Computed values

## As1 Cu1 P1 Zr2 (P3m1), at a pressure of 5 GPa
PET-OMAD-S (machine-learned potential) results
mean atomic volume: 16.2 Å3/atom

## C1 Ge1 La1 Zn2 (Cmcm), +1.6% (001) biaxial strain
PET-MAD-S 1.6 (machine-learned potential) results
mean atomic volume: 17.6 Å3/atom

## ordered Cd0.5Hg0.5Se0.75Te0.25 (P3m1)
PET-MAD-S 1.6 (machine-learned potential) results
mean atomic volume: 30.8 Å3/atom

## As2 Ba1 Mn1 O8 (C2/m)
PBEsol results
mean atomic volume: 13.8 Å3/atom

## Al5 Fe1 Y3 (P-62m)
SevenNet-l3i5 (machine-learned potential) results
remark: not the ground state
mean atomic volume: 20.4 Å3/atom

## V3 W4 (R-3)
PET-OMAD-S (machine-learned potential) results
mean atomic volume: 14.5 Å3/atom

## Cd2 Ir1 Sr2 (C2/m)
MACE-MPA-0 (machine-learned potential) results
mean atomic volume: 29.1 Å3/atom

## In2Ga3P5 (Imm2)
HSE06 results
mean atomic volume: 22.4 Å3/atom

## Ge6 Pb1 Si5 (P3m1)
PBEsol results
mean atomic volume: 22.7 Å3/atom

## CO2-III (Cmce), at 6 GPa
PBEsol+D3 results
mean atomic volume: 10.5 Å3/atom
measured: CO2 (Pa-3) at ambient pressure: volume 14.82 Å³/atom (150 K, diffraction)

## K1 Na1 P1 Rb1 (P6_3mc)
LC-ωPBE results
mean atomic volume: 31.3 Å3/atom

## F2 Ga1 O8 P2 Sr2 (P2_1/c), +1.5% (001) biaxial strain
HSE06 results
mean atomic volume: 13.2 Å3/atom

## Co3 Cu4 Hf3 (P3m1)
PET-OMat-S (machine-learned potential) results
mean atomic volume: 14.9 Å3/atom

## Au1 Pd3 (Cmmm), at a pressure of 3 GPa
MACE-MPA-0 (machine-learned potential) results
mean atomic volume: 15.8 Å3/atom

## MnCu4Hg5 (P4/mmm), -2.4% biaxial strain in the (001) plane
MACE-MPA-0 (machine-learned potential) results
mean atomic volume: 17.2 Å3/atom

## Ag1 In2 Li1 Se4 (I-4), +1% (100) biaxial strain
PET-MAD-S 1.6 (machine-learned potential) results
mean atomic volume: 27.3 Å3/atom

## Mo4 Se10 Ta1 (P1), at a pressure of 4.5 GPa
GFN1-xTB (tight binding) results
mean atomic volume: 18.1 Å3/atom

## Al3 Cu3 Ru1 (R3m)
HISS results
mean atomic volume: 13.6 Å3/atom

## Br3 Cs1 Mn1 (P6_3/mmc), -2% (0001) biaxial strain
r2SCAN results
remark: not the ground state
mean atomic volume: 32.2 Å3/atom
measured: unstrained Br3 Cs1 Mn1 (P63/mmc): volume 32.76 Å³/atom (diffraction)

## Bi1 Sc1 Te3 (R3m)
PET-OMAD-S (machine-learned potential) results
mean atomic volume: 30.2 Å3/atom

## SrTlB2O6 (R-3)
r2SCAN results
mean atomic volume: 13.1 Å3/atom

## Ga5 In1 P2 Sb4 (P3m1), at a pressure of 1 GPa
PBEsol results
mean atomic volume: 26.1 Å3/atom

## C12H12S4 (P21/c), at 1 GPa
r2SCAN+D3(BJ)-ATM results
mean atomic volume: 9.5 Å3/atom
measured: C12H12S4 (P21/c) at ambient pressure: volume 10.66 Å³/atom (296 K, diffraction)

## ordered Na0.25Li0.75AuBr2 (R-3m), +2.4% (0001) biaxial strain
r2SCAN results
mean atomic volume: 28.8 Å3/atom

## Al5 Co1 Ru5 Ta1 (I-4m2)
PBEsol results
mean atomic volume: 13.3 Å3/atom

## CaGeP2O8 (C2/c)
MACE-MPA-0+D3(BJ) (machine-learned potential) results
mean atomic volume: 11.7 Å3/atom
measured: volume 11.48 Å³/atom (293 K, diffraction)

## Ir1 Ti1 Zr1 (Imma), +0.5% (001) biaxial strain
PBEsol results
mean atomic volume: 17.1 Å3/atom

## IrIn4 (Im-3m)
HSE06 results
mean atomic volume: 24.2 Å3/atom

## Nb2 O10 Ta1 V1 (Cm), at a pressure of 8 GPa
PET-OMat-S+D3(BJ) (machine-learned potential) results
mean atomic volume: 12.1 Å3/atom

## MoPd4 (I4/m)
r2SCAN results
mean atomic volume: 14.9 Å3/atom

## Co4 Pt1 Ti3 (R-3m)
AM05 results
mean atomic volume: 12.3 Å3/atom

## cubic BN
PET-OMAD-S+D3(BJ) (machine-learned potential) results
mean atomic volume: 5.8 Å3/atom
measured: volume 5.91 Å³/atom (diffraction)